Simulation summary

We ran DFT-r2SCAN on SrScAu<sub>2</sub>Ga<sub>2</sub> in P-3m1 and found that its cell volume per atom is 21.6 Å³/atom.
Measurements on LiNb3O8 (P21/c) find a volume of 11.40 Å³/atom (diffraction). When LiNb<sub>3</sub>O<sub>8</sub> in Cm is calculated with PET-OMAD-S (machine-learned potential), the cell volume per atom is 13.3 Å³/atom.
We ran MACE-MPA-0 (machine-learned potential) on Ba<sub>2</sub>IrAgN in P4/mmm and found that its cell volume per atom is 27.0 Å³/atom.
When InGa<sub>5</sub>B<sub>2</sub>As<sub>8</sub> in R3m is calculated with r2SCAN+SOC, the cell volume per atom is 21.2 Å³/atom.
We ran DFT-PBEsol on LaReSi<sub>2</sub> in Cmcm and found that its cell volume per atom is 19.0 Å³/atom.
When Ga2AlAs3 in P3m1 is calculated with PET-OMat-S (machine-learned potential), the cell volume per atom is 23.7 Å³/atom.
We ran LAK on Y<sub>3</sub>ScO in Pm-3m and found that its cell volume per atom is 24.4 Å³/atom.
We ran MS0 on Hf<sub>6</sub>NbCr<sub>2</sub>In<sub>3</sub> in Cmmm and found that its cell volume per atom is 19.3 Å³/atom.
When SnSi2Ge3 in Cm (+1% biaxial strain in the (001) plane) is calculated with DFT-r2SCAN, the cell volume per atom is 23.9 Å³/atom.
When La<sub>3</sub>Ti<sub>3</sub>Al<sub>2</sub>C<sub>2</sub> in Fmmm is calculated with PET-MAD-S 1.6 (machine-learned potential), the cell volume per atom is 21.1 Å³/atom.
We ran N12 on HfZrTi2N4 in I4/mmm and found that its cell volume per atom is 10.4 Å³/atom.
When TaW2MoP4 in Amm2 is calculated with optB88-vdW, the cell volume per atom is 15.1 Å³/atom.
When unstrained BaBiO3 (R-3) is measured, the volume is 16.52 Å³/atom (diffraction). When rhombohedral BaBiO<sub>3</sub> (biaxial ε<sub>∥</sub> = +0.75%, (11-20) plane) is calculated with PET-MAD-S 1.6 (machine-learned potential), the cell volume per atom is 16.6 Å³/atom.
We ran MS-PBEl on ZnNbF6 in P312 and found that its cell volume per atom is 13.5 Å³/atom.
When SnMoS2Se2 in P-6m2 is calculated with rVV10, the cell volume per atom is 22.2 Å³/atom.
Experimentally, Ca3BN3 (P4/mmm) has a volume of 14.78 Å³/atom (diffraction). When Ca<sub>3</sub>BN<sub>3</sub> in P4/mmm is calculated with DFT-r2SCAN, the cell volume per atom is 14.6 Å³/atom.
When ZrTiAg in I4mm is calculated with DFT-HSE06, the cell volume per atom is 19.2 Å³/atom.
We ran optB88-vdW on Cd3Sn2S3Se2 in R3m (at 2 GPa) and found that its cell volume per atom is 23.5 Å³/atom.
When chalcopyrite CdSnAs<sub>2</sub> in I-42d (under uniaxial strain of +1% in the [110] direction) is calculated with DFT-HSE06, the cell volume per atom is 28.4 Å³/atom.
We ran PET-OMat-S (machine-learned potential) on MgYIr2Ga2 in P-3m1 and found that its cell volume per atom is 17.9 Å³/atom.
We ran PET-OMAD-S (machine-learned potential) on B19 MoRh and found that its cell volume per atom is 14.2 Å³/atom.
We ran HSE03 on Mn3FeAl4 in P4/mmm (+3% biaxial strain in the (110) plane) (remark: doubtful: it relaxed to a cell whose proportions differ from the given one's by over 8%) and found that its cell volume per atom is 15.2 Å³/atom.
We ran DFT (LDA) on Cu2Al2STe3 in C2 and found that its cell volume per atom is 23.9 Å³/atom.
In the lab, Ti (P63/mmc) shows a volume of 17.66 Å³/atom (diffraction). When Ti in P6/mmm is calculated with DFT (LDA), the cell volume per atom is 15.8 Å³/atom.